Simulation summary

In2Ga6P6AsSb in Cm by MACE-MPA-0 (machine-learned potential) => ΔEf -0.30 eV/atom
VNbC2 in P-6m2 by PET-OMat-S (machine-learned potential) => C44 72.77 GPa
tungsten telluride (WTe2) in Pmn21, ultrathin sheet, 1-layer by PBE+D3(BJ) => cleavage energy 0.58 J/m²
Pt-Al compound Pt2Al3 in P-3m1 by DFT-PBE => ΔEf -0.98 eV/atom; vs experimental value: formation enthalpy = -475 kJ/mol (quoted from the de Boer and Pretorius compilations)
niobium tungsten selenide NbWSe4, ultrathin sheet by rev-vdW-DF2 => vacuum work function 5.52 eV
ZIS (ZnIn2S4), V_In[0] center (4-fold site) in a sheet, 28-atom supercell by DFT (LDA) => vertical distance between the top and bottom atoms 9.162 Å, average outward displacement of the defect's nearest neighbors -0.383 Å, max. displacement of host atoms 0.609 Å
lithium nitride hydride (Li4NH) in I41/a, Si_N center, 1/10 substitution by r2SCAN+D4 => net magnetic moment of the simulation cell (spin only) 1 μB, maximum site-projected spin moment 0.232 μB
ordered In0.875Ga0.125Se in Pm by PET-MAD-S 1.6+D3(BJ) (machine-learned potential) => GH 15.40 GPa, E_Hill 39.31 GPa, ν (Hill average) 0.276
Ir-Cu-Al compound IrCuAl2 in P4/mmm, (110)-oriented surface, 10.5 Å thick by DFT-PBE (remark: doubtful) => density of states N(E) averaged over approximately EF ± 0.2 eV 0.365 states/eV per atom
rhombohedral aluminium carbide(11-20) surface in R-3m, 6.6 Å thick by B3LYP => ionization potential 5.29 eV
β-H2NiO2, V_O[0] center, 45-atom supercell by rev-vdW-DF2 => net magnetic moment of the simulation cell (spin only) 18 μB, maximum site-projected spin moment 1.596 μB
Ag4AlIn3Te8 in C2 by HSE06@PBE => calculated band gap 1.11 eV
AuAlC2N4 in C2/m by DFT-PBE => compression modulus 89 GPa
MoReS2Te2(110) surface in Imm2, 10.0 Å thick by PET-OMAD-S (machine-learned potential) => surface energy per unit area 0.59 J/m²
rock-salt strontium sulphide(001) surface in Fm-3m, 11.8 Å thick by DFT-PBE (remark: doubtful: it includes the strain energy of another functional's geometry) => surface energy per unit area 0.35 J/m²
CsRbK2Nb4O12 in I4/mmm by r2SCAN+rVV10 => V/N 13.1 Å³ per atom